Calculated properties

Crystal  Space group  Functional  Remark  Volume [Å³ per atom]  experimental value
monoclinic RbNaZnS2  #15  hybrid DFT (HSE06)  -  25.8  -
monoclinic Cd5S2Se2Te  #8  DFT (PBEsol)  -  27.7  -
monoclinic Mg4SnSeS2Te2  #6  DFT (PBEsol)  -  22.4  -
tetragonal CsRbCd2As2  #99  MACE-MPA-0 (machine-learned potential)  -  33.0  -
orthorhombic BaNCOI  #62  DFT (r2SCAN)  -  23.9  volume = 23.53 Å³/atom (298 K, diffraction)
monoclinic Cd3Zn3Te3SSe2  #8  hybrid DFT (HSE06)  -  28.2  -
tetragonal Ti4Ru2NiPtBi4  #82  MACE-MPA-0 (machine-learned potential)  -  20.4  -
tetragonal PbCaTe2  #123  DFT (r2SCAN)  -  33.9  -
tetragonal MgIr2O6  #136  DFT (r2SCAN)  -  10.5  -
monoclinic BaCaIr2O8  #5  optPBE-vdW  -  15.9  -
cubic TaFeRhZn  #216  DFT (r2SCAN)  -  13.6  -
triclinic Ir3Pt2Pd  #2  DFT (r2SCAN)  -  14.6  -
tetragonal Pu2Pd2In  #127  DFT (LDA)  not the ground state  20.8  -
orthorhombic Zr8SeS3  #44  DFT (PBEsol)  -  20.1  -
rhombohedral Ta2VN3  #155  DFT (LDA)  -  9.8  -
tetragonal Y2SiGeO7  #78  DFT (PBEsol)  -  12.5  -
tetragonal Ag4Cl2IBr  #82  DFT (r2SCAN)  -  29.6  -
tetragonal BaPd2SnSb  #129  PET-MAD-S 1.6 (machine-learned potential)  -  24.4  -
Mg5Zr4  I4/mmm  SG4  -  22.3  -
rhombohedral CaBi2O4  #166  DFT (LDA)  -  17.7  -
RuCu8  I4/mmm  DFT (PBEsol)  -  11.6  -
monoclinic Ba2Ga2O5  #12  DFT (PBEsol)  -  14.8  -
rhombohedral BaSrPbV2O8  #160  hybrid DFT (HSE06)  -  15.2  -
trigonal SrMg2F6  #162  DFT (LDA)  -  13.1  -